Calculated properties

Q: What does PET-OMat-S+D3(BJ) (machine-learned potential) give for BAl3N4 [Cm]?
A: The cell volume per atom is 9.2 Å³ per atom.

Q: What does DFT-PBE give for orthorhombic GeMgSb2 [Pna21] (under biaxial strain of +1% in the (001) plane)?
A: The directionally averaged hole effective mass (harmonic mean) is 0.094 m₀.

Q: What does DFT-r2SCAN give for PbGeMoO6 [P312] (remark: doubtful: it includes the strain energy of another functional's geometry)?
A: The ΔE_f is -1.84 eV per atom.

Q: What does HSE06@PBE give for PbMgSSe [P3m1]?
A: The calculated bandgap energy is 0.54 eV.

Task: estimate the DFT-PBEsol result for tetragonal GaSb [P4/mmm] (in the AlSb lattice).
Answer: density of electronic states g(E) within roughly 0.2 eV on either side of the Fermi level 0.529 states/eV per atom and mean Fermi velocity ⟨v_F⟩ 12.62 10⁵ m/s

Q: What does MACE-MPA-0 (machine-learned potential) give for PbGa2O4 [Cc]?
A: The cell volume per atom is 15.9 Å³ per atom.
Measurements on PbGa2O4 (P1) find a volume of 15.07 Å³/atom (diffraction).

Task: estimate the DFT-HSE06 result for B2NP [P-6m2] (at 1 GPa).
Answer: calculated min. direct gap 0.754 eV

Task: estimate the DFT-r2SCAN result for orthorhombic Hf2N4VZr [Pmm2] (remark: doubtful).
Answer: density of electronic states g(E) within roughly 0.2 eV on either side of the Fermi level 0.451 states/eV per atom